Calculated properties

At the DFT-HSE06 level, β-SbO2 [C2/c] shows a computed direct band gap of 3.518 eV. Experiment gives SbO2 (Pna21) a band gap of 3.26 eV (powder, UV-vis absorption at room temperature).

According to DFT-PBE, PtCuAl3 [P3m1] has a ΔHf of -0.60 eV/atom.